First-principles data

Formula  Symmetry  System  Method  Remark  Result  measured
ScAu₂Zn₂Ga  P3̄m1  -  r2SCAN meta-GGA  -  volume 16.9 Å³/atom  -
SrCa₄Ag₂  P2₁/m  (001) facet, 8.2 Å thick film  GGA-PBEsol  doubtful  density of states within about 0.2 eV of the Fermi level 0.713 states/eV per atom  -
PtPb₂  I4/mcm  (100) facet, 13.9 Å thick film  SevenNet-l3i5 (machine-learned potential)  -  surface energy 0.34 J/m2  -
B35 FeGe  -  (101̄1) facet, 10.6 Å thick film  GGA-PBEsol  -  mean distance to the nearest neighbour 2.375 Å; distance between the film's outermost nuclei 10.72 Å; shortest distance between two atoms 2.317 Å  -
W₄Mo₅  I4/mmm  Re atom occupying a W lattice site (Re_W), 1 out of 12  r2SCAN meta-GGA  -  substitution energy 0.06 eV  -
BaAg₂VSe₂S₂  C2  -  GGA-PBEsol  -  density 5.442 g/cm³; mean distance to the nearest neighbour 2.445 Å; lattice constant a 9.600 Å; lattice constant b 8.085 Å; lattice constant c 6.589 Å; β of the conventional cell 131.7 °  -
RbNaZnS₂  C2/c  Ag atom occupying a Zn lattice site (Ag_Zn), 1 out of 6  GGA-PBEsol  -  calculated widest gap near the Fermi level 1.759 eV; calculated gap between filled and empty levels 0.074 eV  -
AlIn₂GaN₄  I4̄  -  LAK  -  volume 13.4 Å³/atom  -
Ba₃Ti₂PbO₉  P3̄m1  neutral Ba-site vacancy (V_Ba) (site 2 of 2), 30-atom host supercell  DD-PBE0  doubtful: a hybrid seldom loses a moment, so this one has probably kept a false state from its start  calculated widest gap near the Fermi level 2.218 eV; calculated gap between filled and empty levels 0.000 eV; net spin moment of the cell 0.000 μB; largest spin moment on one atom 0.201 μB  -
TlMnCl3  Pnma  (010) surface, 7.5 Å film  HSE06 hybrid DFT  -  largest spin moment on one atom 4.564 μB  -
Y2Au3AgGa4  P-4m2  neutral Au vacancy (5-fold site), 30-atom cell  r2SCAN meta-GGA  -  density of states within about 0.4 eV of the Fermi level 0.455 states/eV per atom  -
CaY2ZrP4  P2/m  Sc substituting for Zr, 1 in 4  MS-B86bl  doubtful: it includes the strain energy of another functional's geometry  substitution energy 0.16 eV  -
SnGe₂Si₃N₈  Imm2  O atom occupying a N lattice site (O_N) (next to 2 Ge and 2 Si), 1 out of 16  MS2  doubtful: it includes the strain energy of another functional's geometry  substitution energy -0.69 eV  -
ZrPtSi  P6₃mc  (101̄0) facet, 7.3 Å thick film  HSE12s  -  density of states within about 0.2 eV of the Fermi level 0.504 states/eV per atom  -
D019 WIr₃  -  -  BLYP  -  volume 15.5 Å³/atom  volume = 14.35 Å³/atom (diffraction)
YZr3  P63/mmc  (0001) surface, 5.2 Å film  vdW-DF2  doubtful: it includes the strain energy of another functional's geometry  surface energy 1.20 J/m2  -
trirutile-type MgBi₂O₆  -  W atom occupying a Mg lattice site (W_Mg), 1 out of 4  r2SCAN meta-GGA  -  lattice constant a 4.900 Å; lattice constant c 10.02 Å; mean distance from the doped site to its 6 nearest neighbours 1.939 Å; change in volume per atom 4.790 %  -
SbAsTe₃  Pnma  -  PBEsol+D3  -  electron effective mass 0.19 m_e  -
Ba₂CaTaO₆  C2/m  -  WC  -  density of states within about 0.2 eV of the Fermi level 0.930 states/eV per atom  -
Ba₄TeI₄  C2/m  (001) facet, 10.3 Å thick film  r2SCAN meta-GGA  -  surface energy 0.14 J/m2  -
SrIn2Bi  -  (100) film, about 10 Å thick (on the ordered crystal's own axes), with Tl for the outermost In  GGA-PBEsol  doubtful  density of states within about 0.2 eV of the Fermi level 0.401 states/eV per atom  -
La3PSe2  Immm  neutral P vacancy, 30-atom cell  r2SCAN meta-GGA  -  density of states within about 0.4 eV of the Fermi level 0.523 states/eV per atom  -
Si₄Ge₃Sn  Amm2  neutral Si-site vacancy (V_Si) (next to 4 Si), 32-atom host supercell, chemical potentials taken from the elemental phases  HSE06 hybrid DFT  doubtful: it includes the strain energy of another functional's geometry  formation energy 1.93 eV  -
Y2IrNi  Amm2  (010) surface, 11.6 Å film  HSE12  -  calculated band gap 0.00 eV  -
Ru₂NiCu  P4/mmm  Fe atom occupying a Cu lattice site (Fe_Cu), 1 out of 9  WC  doubtful  net spin moment of the cell 1.602 μB  -
Sc₄Pt₃Ag  R3̄m  Ti atom occupying a Sc lattice site (Ti_Sc) (8-fold site), 1 out of 16  PET-OMat-S (machine-learned potential)  -  substitution energy 0.80 eV  -
NiBiSe  P2₁3  (001) facet, 9.2 Å thick film  HSE06 hybrid DFT  doubtful: it includes the strain energy of another functional's geometry  surface energy 0.44 J/m2  -
Ge₉S₉AsSe₈  -  isolated sheet, middle dopant pair  DFT-LDA  -  density of states within about 0.4 eV of the Fermi level 0.135 states/eV per atom  -
Ir₂AuSi₂  I4/mmm  -  r2SCAN meta-GGA  -  lattice constant a 3.666 Å; lattice constant c 11.40 Å  -
WInOBr₄  P1̄  -  rev-vdW-DF2  doubtful: it relaxed to a cell whose proportions differ from the given one's by over 8%  volume 25.8 Å³/atom  -
Hf₂PdGe₂  P4/mbm  In atom occupying a Ge lattice site (In_Ge), 1 out of 12  GGA-PBEsol  -  substitution energy 1.57 eV  -
In₄GaAs₅  I4̄  (100) facet, 9.5 Å thick film  r2SCAN meta-GGA  -  electron affinity 3.79 eV  -